Formula & Symmetry & Method & Cell volume per atom [Å^3/atom] & observed \\
\hline
As$_2$O$_2$S & P1, No. 1 & r2SCAN+rVV10 & 20.6 & - \\
In$_4$Bi$_3$ & I$\bar{4}$3d, No. 220 & DFT-r2SCAN & 29.7 & - \\
V$_2$C & P4$_2$/mnm, No. 136 & DFT-r2SCAN & 11.0 & V2C (Pbcn): volume 10.99 Å³/atom (diffraction) \\
Fr$_4$SeCl$_2$ & Cmmm, No. 65 & r2SCAN+rVV10 & 50.4 & - \\
LiZr4N5 & I4/m & DFT-r2SCAN & 11.7 & - \\
LiMn$_3$Ge$_2$Te$_6$ & R$\bar{3}$m, No. 166 & DFT-r2SCAN & 25.1 & - \\
Sc2SnTe & P63/mmc & r2SCAN+rVV10 & 25.5 & - \\
Ba$_2$BiHgO$_6$ & R$\bar{3}$, No. 148 & DFT-r2SCAN & 15.8 & - \\
Hf$_4$C$_3$F$_2$ & P$\bar{3}$m1, No. 164 & DFT-r2SCAN & 13.3 & - \\
Sm$_3$Pd$_4$As$_4$ & Immm, No. 71 & DFT-r2SCAN & 19.4 & - \\
Ba$_2$Sr$_3$P$_3$H & P6$_3$cm, No. 185 & DFT-r2SCAN & 28.6 & - \\
Bi$_2$Ti$_3$O$_9$ & Cc, No. 9 & r2SCANh & 12.6 & - \\
IrTe2 & Pnma & DFT-r2SCAN & 24.5 & IrTe2 (C2): volume 23.77 Å³/atom (100 K, diffraction) \\
Cu$_3$Co$_2$GaO$_6$ & P6$_3$/mcm, No. 193 & r2SCAN+U & 10.2 & - \\
Ba2AgInP2H2 & Pmna & DFT-r2SCAN & 22.1 & - \\
CdIn$_2$Cl$_6$ & P312, No. 149 & r2SCAN+rVV10 & 29.1 & - \\